First-principles data

Crystal	Space group	System	Method	Remark	Highest zone-center phonon [cm-1]	expt.
RuNiAl2	P4/mmm	(001) plane strained biaxially by -3%, remaining dimensions unchanged	PBEsol	without LO-TO splitting	405	-
ordered Hf0.25Zr0.5Ti0.25O2	I-42m	-2% (110) biaxial strain	MACE-MPA-0 (machine-learned potential)	without LO-TO splitting	723	-
CuNbO3	R-3	-	MACE-MPA-0+D3(BJ) (machine-learned potential)	without LO-TO splitting	675	-
tin monosulfide	-	2D slab, uniaxially strained by +0.8% along a shortest lattice vector	PBEsol	without LO-TO splitting	298	-
CuAl3	C2/m	under uniaxial strain of +2.4% in the [100] direction	MACE-MPA-0 (machine-learned potential)	without LO-TO splitting	306	-
CdZnHg2Te4	P-42m	+3% uniaxial strain along [001]	CHGNet 0.3.0 (machine-learned potential)	without LO-TO splitting	125	-
VNiSi	F-43m	-	r²SCAN	without LO-TO splitting	331	-
B2 TiRu	-	-0.8% (110) biaxial strain	SevenNet-l3i5 (machine-learned potential)	without LO-TO splitting	168	-
MgScSe2I	I-4m2	-	r²SCAN	without LO-TO splitting	292	-
WMoO4	P-6m2	+0.5% uniaxial strain along [1-100]	LDA	without LO-TO splitting	744	-
ZrVCSn	Pmm2	-	PET-MAD-S 1.6 (machine-learned potential)	without LO-TO splitting	677	-
MoCo2	Fd-3m	-	MACE-MPA-0 (machine-learned potential)	without LO-TO splitting	290	-
ordered TaAs0.5P0.5	P-6m2	under uniaxial strain of +3% in the [11-20] direction	r²SCAN	without LO-TO splitting	364	-
ordered PbHf0.5Ti0.5O3	P4/mmm	5 GPa	PBE	without LO-TO splitting	753	-
Sr2NbZrO6	P4/mmm	-	SevenNet-0 (machine-learned potential)	without LO-TO splitting	670	-
tiemannite (mercury selenide)	-	-	LDA	without LO-TO splitting	132	highest zone-centre phonon 133 cm⁻¹ (90 K, Raman scattering)
ordered CdS0.5Se0.5	R3m	(0001) plane strained biaxially by +1.5%, remaining dimensions unchanged	SevenNet-0+D3(BJ) (machine-learned potential)	without LO-TO splitting	246	-
RhCuAl4	I422	-	PET-OMat-S (machine-learned potential)	without LO-TO splitting	339	-
Cd2AsCl	P3m1	-3.6% (0001) biaxial strain	PBEsol+D3(BJ)	without LO-TO splitting	257	-
GaN	P63/mmc	-	PBE	without LO-TO splitting	571	GaN (F-43m): highest zone-centre phonon 552 cm⁻¹
B2 cobalt aluminide	-	-	PBE	without LO-TO splitting	327	-
Rb5CuSe3	P-62m	+2% biaxial strain in the (11-20) plane	r²SCAN	without LO-TO splitting	178	-
NbRu2	Fd-3m	-	PBEsol	without LO-TO splitting	311	-
alpha-germanium	-	-	r2SCAN+rVV10	without LO-TO splitting	300	highest zone-centre phonon 300.5 cm⁻¹ (diamond cubic, 300 K, micro-Raman spectroscopy)
rock-salt LaP	Fm-3m	-2.4% biaxial strain in the (001) plane	PET-OMat-S (machine-learned potential)	without LO-TO splitting	179	-
germanium telluride	-	2D slab, -1% in-plane biaxial strain	r²SCAN	without LO-TO splitting	192	-
SnSe2	-	sheet	PBE	without LO-TO splitting	249	-
ReSSe	-	2D slab, keeping the WSSe lattice	PBE	without LO-TO splitting	367	-
boron subphosphide	R-3m	-	PBEsol	without LO-TO splitting	1057	-
HfSiC2	P6_3mc	-	PET-OMat-S+D3(BJ) (machine-learned potential)	without LO-TO splitting	844	-
CdZn2S2Se	I-4m2	-	PBEsol	without LO-TO splitting	307	-
ScSi2VO8	I-4m2	-	SevenNet-l3i5 (machine-learned potential)	without LO-TO splitting	970	-